{"formula": "B1 Ni2", "sg": "I4/mcm, no. 140", "xc": "HSEsol", "formation enthalpy [eV per atom]": -0.28, "experiment": "formation enthalpy -63.8 kJ/mol (tetragonal, 298 K)"}
{"formula": "B6 Nd1", "sg": "Pm-3m, no. 221", "xc": "vdW-DF2", "a [Å]": 4.168, "experiment": "a = 4.125 Å (polycrystal)"}
{"formula": "cochromite (CoCr2O4)", "xc": "vdW-DF3-opt2", "total magnetic moment per atom [Bohr magnetons per atom]": 0.00, "experiment": "saturation moment per atom 0.0257 μB (spinel, 4 K)"}
{"formula": "In4 Se3", "sg": "Pnnm, no. 58", "xc": "HSE06+D3", "calculated smallest valence-to-conduction band separation at the same k-point [eV]": 0.58, "experiment": "band gap 0.65 eV (approximate)"}
{"formula": "Ba2YInTe5", "sg": "Cmc21", "xc": "r2SCANh", "calculated VBM–CBM gap [eV]": 1.60, "experiment": "band gap 1.36 eV (powder, diffuse reflectance)"}
{"formula": "Ho1 O4 V1", "sg": "I4_1/amd, no. 141", "xc": "r²SCAN", "a [Å]": 7.091, "lattice constant c [Å]": 6.258, "experiment": "a = 7.122, c = 6.289 Å (tetragonal zircon type, 300 K, powder XRD)"}
{"formula": "ferroelectric SrBi2Nb2O9", "xc": "r²SCAN", "formation enthalpy [eV per atom]": -2.50}
{"formula": "As1 I3", "sg": "R-3, no. 148", "xc": "PET-MAD (a learned potential that was trained on r2SCAN), at its own relaxed structure and not DFT's", "formation enthalpy [eV per atom]": -0.21, "experiment": "formation enthalpy -58.2 kJ/mol (D0_5, trigonal, 298 K)"}
{"formula": "C15 ZrFe2", "xc": "BLYP", "isotropic shear modulus [GPa]": 53.5, "E (polycrystalline average) [GPa]": 142, "Poisson coefficient ν in the isotropic approximation": 0.329, "C11 [GPa]": 192, "C12 [GPa]": 112, "C13 [GPa]": 112, "experiment": "shear modulus 75.6 GPa (longitudinal and transverse sound velocities), Young's modulus 186 GPa (polycrystal, sound velocities), Poisson's ratio 0.26 (polycrystal, derived from the sound-velocity E and G of Okada et al.)"}
{"formula": "gupeiite (Fe3Si)", "xc": "r2SCAN+D3", "isotropic shear modulus [GPa]": 60.1, "E (polycrystalline average) [GPa]": 162, "Poisson coefficient ν in the isotropic approximation": 0.351, "C11 [GPa]": 200, "C12 [GPa]": 172, "C13 [GPa]": 172, "experiment": "shear modulus 88 GPa (experimental value quoted from Rausch and Kayser), Young's modulus 203.07 GPa, C11 234.09 GPa (DO3), C12 156 GPa (single crystal, 293 K, ultrasonic)"}
{"formula": "A15 Nb3Ge", "xc": "revPBE+D3", "V/N [Å³ per atom]": 16.2, "experiment": "volume 17.25 Å³/atom (diffraction)"}
{"formula": "Br1 S1 Sb1", "sg": "Pnma, no. 62", "xc": "r²SCAN", "atomisation energy per atom [eV per atom]": 2.77}